Calculated properties

When ilmenite FeTiO₃ (R-3) (lattice parameters and atomic positions from r2SCAN+U) is calculated with CAM-B3LYP, the calculated direct band gap is 5.95 eV. We ran r²SCANh on Fe2(SeO3)3 (P63/m) and found that its calculated direct band gap is 3.26 eV. When ZrSe₃ (P2₁/m) (geometry from r2SCAN plus rVV10 nonlocal correlation) is calculated with DD-RSH-CAM with spin-orbit coupling, the calculated direct band gap is 1.39 eV. When Cs2AgSbCl6 double perovskite (Fm-3m) (on the r2SCAN+rVV10 structure) is calculated with G₀W₀@r²SCAN, the calculated direct band gap is 3.87 eV. We ran B3LYP on Ba₂GaSe₄ (P2₁/c) (geometry from r2SCAN plus rVV10 nonlocal correlation) and found that its calculated direct band gap is 2.32 eV. When it is measured, the band gap is 1.63 eV (UV/vis/NIR diffuse reflectance). When Pb₄Ga₄GeS₁₂ (P-42₁c) (r2SCAN-optimized structure) is calculated with HISS, the calculated direct band gap is 3.56 eV. Experimentally, Pb4Ga4GeS12 (P-421c) has a band gap of 2.35 eV (tetragonal, approximate). We ran HLE17 on alpha-Bi2O3 (P21/c) (on the r2SCAN structure) and found that its calculated direct band gap is 3.28 eV. Experimentally, Bi2O3 (β, tetragonal, P-421c) has a band gap of 2.58 eV. We ran B3LYP on livingstonite (HgSb₄S₈) (remark: it relaxed far from the starting structure) and found that its calculated direct band gap is 3.26 eV.